First-principles data

## Gd2O3 (Ia-3)
HSEsol results
calculated band gap: 5.09 eV
measured: band gap 5.3 eV (approximate)

## Ba<sub>2</sub>HgS<sub>5</sub> (Pnma)
B3LYP results
calculated band gap: 3.03 eV

## CeRhAs (Pnma)
revPBE results
calculated band gap: 0.00 eV

## half-Heusler DyNiSb, r2SCAN-optimized structure
PBE0 results
remark: 4f levels left out
calculated band gap: 1.04 eV
measured: band gap 0.13 eV (quoted experiment)

## gamma-Ag<sub>2</sub>WO<sub>4</sub>
HSE06, corrected for spin-orbit coupling results
calculated band gap: 3.28 eV
measured: band gap 3.21 eV (powder, diffuse reflectance)

## Pb<sub>4</sub>V<sub>2</sub>O<sub>4</sub>(Se<sub>2</sub>O<sub>5</sub>)(SeO<sub>3</sub>)<sub>4</sub> (Fdd2), using the HSE06-relaxed structure
DD-r2SCANH with r2SCAN's spin-orbit coupling results
calculated band gap: 4.73 eV

## zinc-blende GaAs
HSE06 hybrid DFT results
calculated band gap: 1.29 eV
measured: band gap 1.4 eV (300 K)

## chalcopyrite AgGaSe<sub>2</sub> (I-42d), r2SCAN-optimized structure
DD-RSH-CAM with spin-orbit coupling results
calculated band gap: 1.79 eV
measured: band gap 1.83 eV

## SnF<sub>4</sub> (I4/mmm)
optB86b-vdW results
calculated band gap: 3.23 eV

## Zn<sub>2</sub>P<sub>2</sub>S<sub>6</sub> (C2/m), geometry optimized at the r²SCAN+rVV10 level
G0W0 from r2SCAN, plus r2SCAN's shift by spin-orbit coupling results
calculated band gap: 3.49 eV
measured: optical gap 3.4 eV

## minium (Pb<sub>3</sub>O<sub>4</sub>), r2SCAN-optimized structure
G0W0 from r2SCAN results
calculated band gap: 2.51 eV
measured: band gap 2.1 eV (diffuse reflectance spectroscopy)

## cubic ThO<sub>2</sub>, r2SCAN-optimized structure
an optimally tuned hybrid with spin-orbit coupling results
calculated band gap: 6.69 eV
measured: band gap 5.4 eV (fluorite (cubic), single crystal, spectroscopic ellipsometry)